Computed values

Experimentally, MgLa2Ge2 (P4/mbm) has a = 7.591, c = 4.486 Å (powder X-ray diffraction). According to DFT (PBEsol), MgLa2Ge2 [P4/mbm] has a crystal density of 5.907 g/cm3, an average nearest-neighbor distance of 2.854 Å, a cell parameter a of 7.520 Å, a lattice constant c of 4.448 Å and an average distance from the La site to its 15 nearest neighbors of 3.505 Å.